Calculations on a sheet of HfSe2 with DFT (LDA) yield an electron affinity (EA) of 5.14 eV. With DFT (PBEsol), we obtain for the (10-10) surface plane of InTi2N3 in No. 164 (film thickness 8.0 Å) a N(E) within ~0.2 eV of EF of 0.295 states/eV per atom. With rev-vdW-DF2, we obtain for GeSb2Se2Te2 in R3m a volume of 28.5 Å³ per atom. Calculations on the (001) surface plane of C54 TiSi2 in No. 70 (film thickness 6.4 Å) with DFT (LDA) yield a N(E) within ~0.2 eV of EF of 0.867 states/eV per atom. Calculations on the (100) surface plane of Pt2GeSi in No. 51 (film thickness 4.9 Å) with PET-MAD-S 1.6 (machine-learned potential) yield a surface energy per unit area of 0.65 J m⁻². In experiments on Rb2Sn2O3 (R-3m), the volume is 23.07 Å³/atom (diffraction). Calculations on Rb2Sn2O3 in R-3m with MACE-MPA-0 (machine-learned potential) yield a volume of 25.4 Å³ per atom. With r2SCAN+D3(BJ), we obtain for Ag substituting for Sn (site 2 of 2) in Cu2Cd3Sn3O8 in C2 (1 in 6) an energy of substitution of 1.19 eV. With DFT (r2SCAN), we obtain for a neutral Te-on-Zn antisite in Cd3ZnSeTe3 in R3m (32-atom cell, from the pure elements) an energy of formation of 2.57 eV. Calculations on the neutral indium vacancy (site 3 of 4) in GaIn2As3 in No. 8 (36-atom simulation cell, with respect to the elemental phases) with DFT (PBE) yield an energy of formation of 2.95 eV. Calculations on VZr6Te2 in No. 189 with r2SCAN+rVV10 (remark: doubtful: it includes the strain energy of another functional's geometry) yield an E_f of -0.51 eV per atom. Calculations on a neutral Ge vacancy in GeSb2SeTe3 in R3m (28-atom cell) with rev-vdW-DF2 yield a calculated largest spacing between adjacent energy levels near the Fermi level of 0.298 eV and a calculated energy gap between occupied and unoccupied states of 0.000 eV. Calculations on the (010) surface of SrCaSi in Pnma (9.8 Å film) with PBE+D4 yield an electron affinity (EA) of 2.54 eV. With DFT (LDA), we obtain for Hf2CN in No. 123 a volume of 11.6 Å³ per atom. Calculations on the (001) surface plane of LaAsO3 in No. 11 (film thickness 12.1 Å) with PET-OMat-S (machine-learned potential) yield a surface energy per unit area of 0.42 J m⁻². Calculations on the (110) surface of YSc3InN5 in I4mm (4.6 Å film) with DFT (r2SCAN) yield a surface energy per unit area of 1.10 J m⁻². Calculations on the (100) surface plane of Ni2YSi2 in No. 139 (film thickness 3.9 Å) with DFT (PBEsol) yield a work function of 4.32 eV. Experiment gives bulk SiC (3C, F-43m) a band gap of 2.2 eV (298 K). Calculations on the (110) surface plane of zinc blende SiC (6.2 Å thick hydrogen-passivated film) with PBEsol+D3 yield a calculated band-gap energy of 2.38 eV. Calculations on the (110) surface plane of L21 SnFe2Ti (film thickness 6.3 Å) with DFT (LDA) yield a N(E) within ~0.2 eV of EF of 1.180 states/eV per atom, a spin polarization ratio near the Fermi energy of -46.36 % and a largest on-site spin moment of 1.144 Bohr magnetons. With DFT (LDA), we obtain for Ru6MoNb in No. 123 (with +2% equibiaxial strain applied parallel to (001)) a N(E) within ~0.4 eV of EF of 1.060 states/eV per atom. Calculations on the (11-20) surface plane of HgCdS2 in No. 156 (film thickness 4.2 Å) with DFT (LDA) yield an electron affinity (EA) of 4.07 eV. Calculations on the (100) surface plane of Pt4GeSi in No. 12 (film thickness 13.3 Å) with PET-OMAD-S (machine-learned potential) yield a surface energy per unit area of 1.39 J m⁻². With DFT (r2SCAN), we obtain for a neutral Sc vacancy in YScCo4B4 in P4/mmm (40-atom cell) a N(E) within ~0.4 eV of EF of 0.394 states/eV per atom. Calculations on a neutral silicon antisite on the chromium site in hexagonal CrSi2 (27-atom cell, Cr-rich growth conditions) with DFT (PBE) yield an energy of formation of 5.24 eV. Calculations on substitutional arsenic on the sulfur site in Hf2SSeTe2 in No. 156 (1 of 4 replaced) with PET-OMat-S (machine-learned potential) (remark: doubtful: it includes the strain energy of another functional's geometry) yield an energy of substitution of 1.86 eV.